Zr2PbBaO6 [Pmm2, no. 25] / PBEsol / formation energy: -2.9 eV/atom
NbBiCa4S8 [C2/m, no. 12] / PBEsol (remark: doubtful: it includes the strain energy of another functional's geometry) / formation energy: -1.3 eV/atom
Sn2FeNbO6 [P4/mmm] / r2SCAN (remark: doubtful: it includes the strain energy of another functional's geometry) / formation energy: -1.7 eV/atom
ZrCa2GeO6 [Amm2, no. 38] / r2SCAN+rVV10 / formation energy: -3.0 eV/atom
Ti2Sc3N3O4 [Immm, no. 71] / PBEsol / formation energy: -2.3 eV/atom
TlYGe [Cmcm, no. 63] / LDA / formation energy: -0.5 eV/atom
ZrMn2 [Fd-3m] / SCAN (remark: doubtful: it includes the strain energy of another functional's geometry) / formation energy: 0.0 eV/atom; vs observed: ZrMn2 (P63/mmc): formation enthalpy = -66.6 kJ/mol (high-temperature drop calorimetry)
MnO2 [I41/amd] / PBE (remark: not the ground state) / formation energy: -1.6 eV/atom; vs observed: MnO2 (pyrolusite, P42/mnm): formation enthalpy = -520.03 kJ/mol (298 K)
Hg13Au9Eu4 [P-6m2, no. 187] / PBE+U / formation energy: -0.3 eV/atom
WSeTe [P-3m1] / PET-OMat-S (machine-learned potential) (remark: doubtful: it includes the strain energy of another functional's geometry) / formation energy: -0.3 eV/atom
In3BN4 [Cm] / PBE / formation energy: 0.0 eV/atom
TaNbS5 [P2/m] / MACE-MPA-0 (machine-learned potential) / formation energy: -0.6 eV/atom